Computed values

Calculations on Sr4HfPbO8 (space group P2/m) with PET-MAD-S 1.6 (machine-learned potential) yield a volume of 15 Å³ per atom.
With HSEsol+SOC, we obtain for fluorite-type AuAl2 (-1.5% (111) biaxial strain, out-of-plane dimension fixed) a lowest optical phonon at the zone centre (negative if imaginary) of 251.3 cm⁻¹.
With hybrid DFT (HSE06), we obtain for rhombohedral BaBiO3 (remark: doubtful: the cell's symmetry or starting geometry may have kept it from a lower structure) a calculated smallest direct gap of 2.088 eV.
Calculations on ZrSnSe4 (space group P-1) with vdW-DF-cx yield a calculated band gap of 0.0 eV.
With optPBE-vdW, we obtain for Zr4V3CrGe4 (space group C2/m) (at 5 GPa) a volume of 16 Å³ per atom.
Calculations on Ca3BeN2O (space group P4/mmm) with DFT (LDA) yield a hole mass (harmonic mean over directions) of 0.687 m_e.
With DFT-PBEsol, we obtain for AuZn2Ga (space group R3m) a volume of 17 Å³ per atom.
Measurements on NbPt2 (Immm) find a volume of 15.60 Å³/atom (diffraction). With hybrid DFT (HSE06), we obtain for NbPt2 (space group Immm) a volume of 16 Å³ per atom.
With optB88-vdW, we obtain for CoSi2 (space group I4/mcm) (under 1.5 GPa) (remark: without LO-TO splitting) a highest zone-center phonon of 412 cm⁻¹.
Calculations on LaYCo (space group Immm) with DFT (LDA) yield a volume of 24 Å³ per atom.
Experimentally, MgMoO4 (C2/m) has a volume of 13.23 Å³/atom (293 K, diffraction). With SCAN, we obtain for MgMoO4 (space group Cmcm) a volume of 13 Å³ per atom.
Calculations on Zr2Nb2CN (space group P3m1) with DFT-PBEsol yield a bulk modulus of 186 GPa.